First-principles data

GGA-PBE predicts that cubic perovskite O₃SrTi has a lattice constant a of 3.936 Å. As measured, O3SrTi (Pm-3m) has a = 3.905 Å (perovskite, 298 K, cubic or pseudocubic cell).
PBE0 predicts that trigonal As₂Mn₂Sr (#164) has a theoretical least direct gap of 2.48 eV.
r²SCAN gives Ba3ZnSb2O9 (P63/mmc) a formation energy of -2.32 eV/atom.
r2SCAN0 predicts that monoclinic Cl₄Ti (#14) has a volume of 32.3 Å³/atom. Experimentally, it has a volume of 29.62 Å³/atom (150 K, diffraction).
GGA-PBEsol predicts that tetragonal O₂Sr (#139) has a formation energy of -1.98 eV/atom. Experiment gives it a formation enthalpy of -153.2 kcal/mol, or -2.214 eV/atom (tetragonal, 298 K).
r²SCAN gives B2 NiAl (Pm-3m) an isotropic shear modulus of 84.4 GPa, an isotropic Young's modulus of 219 GPa, an isotropic Poisson's ratio of 0.295, an elastic constant C11 of 234 GPa, an elastic constant C12 of 150 GPa and an elastic constant C13 of 150 GPa. Experimentally, it has a shear modulus of 71.5 GPa (B2, 298 K), a Young's modulus of 188 GPa, a Poisson's ratio of 0.307, a C11 of 204.6 GPa (single crystal) and a C12 of 137 GPa.
HSEsol gives strontiofluorite (F₂Sr) an elastic constant C33 of 132 GPa, an elastic constant C44 of 34.2 GPa and an elastic constant C66 of 34.2 GPa. When F2Sr (Fm-3m) is measured, the C44 is 31.28 GPa (fluorite, single crystal, 300 K, ultrasonic).
vdW-DF3-opt2 gives monoclinic Na₂O₇Ti₃ (#11) a volume of 12.1 Å³/atom. When it is measured, the volume is 12.16 Å³/atom (diffraction).
HSE06+D3 gives rock-salt FK a bulk modulus of 37 GPa. Experimentally, it has a bulk modulus of 34.2 GPa (4.2 K).
HSEsol gives chalcopyrite ZnGeAs2 (I-42d) a Debye temperature of 341 K. In the lab, it shows a Debye temperature of 263 K (from elastic constants).
HSE predicts that orthorhombic CdEuGeS₄ (#40) has a theoretical least direct gap of 2.28 eV. As measured, it has a band gap of 2.5 eV.
PBE0 predicts that wurtzite GaN (P63mc) has a theoretical band gap of 3.90 eV. When it is measured, the band gap is 3.4 eV (hexagonal).
revPBE gives cubic CTa a formation energy of -0.56 eV/atom. Experimentally, CTa (Fm-3m) has a formation enthalpy of -144.1 kJ/mol (298 K).
vdW-DF-cx gives monoclinic CuO (C2/c) a theoretical band gap of 0.00 eV.
BEEF-vdW predicts that α-Cd3P2 (P42/nmc) has a lattice constant a of 8.922 Å and a lattice constant c of 12.542 Å. In experiments on Cd3P2 (P42/nmc), a = 8.746 Å (tetragonal, 300 K).
HSE predicts that monoclinic Ga₄S₇Sn (#7) has a lattice constant c of 12.571 Å. Measurements on it find a = 7.269, b = 6.361, c = 12.408 Å (293 K, X-ray diffraction, on the paper's own axes).
BLYP predicts that CoSn-type PbRh has a formation energy of -0.07 eV/atom. When it is measured, the formation enthalpy is -33 kJ/mol, or -0.171 eV/atom (high-temperature direct synthesis calorimetry).
r²SCAN gives orthorhombic GdNi (#63) a lattice constant a of 3.781 Å, a lattice constant b of 10.384 Å and a lattice constant c of 4.153 Å. Experiment gives it a = 3.764, b = 10.329, c = 4.242 Å (diffraction, on the paper's own axes).
PBEsol, at 300 K with vibrations, on the crystal relaxed again in that predicts that A15 GeV₃ has a volume of 13.1 Å³/atom. Experiment gives it a volume of 13.55 Å³/atom (diffraction).
SCAN predicts that cerussite (PbCO3) (Pnma) has a lattice constant a of 6.076 Å, a lattice constant b of 5.179 Å and a lattice constant c of 8.497 Å. In the lab, it shows a = 6.147, b = 5.183, c = 8.499 Å (diffraction, on the paper's own axes).
MS2 gives monoclinic Bi₂Cl₈Hg₃S₂ (#12) a theoretical band gap of 3.21 eV. Experiment gives Bi2Cl8Hg3S2 (C2/m) an optical gap of 3.26 eV (at an unstated temperature, by optical measurement).
AM05 gives orthorhombic Ca₂CuO₃ (#71) a lattice constant a of 3.243 Å, a lattice constant b of 3.784 Å and a lattice constant c of 12.023 Å. Experimentally, it has a = 3.259, b = 3.779, c = 12.239 Å (diffraction, on the paper's own axes).
OFR2 predicts that tetragonal Hg₂Pt (#123) has a volume of 21.9 Å³/atom. Measurements on it find a volume of 21.33 Å³/atom (diffraction).
PBE0 predicts that orthorhombic Dy₄GaS₉Sb (#41) (based on the r2SCAN crystal structure) (remark: 4f levels left out) has a theoretical least direct gap of 3.86 eV. In experiments on Dy4GaS9Sb (Aea2), the band gap is 2.58 eV (orthorhombic).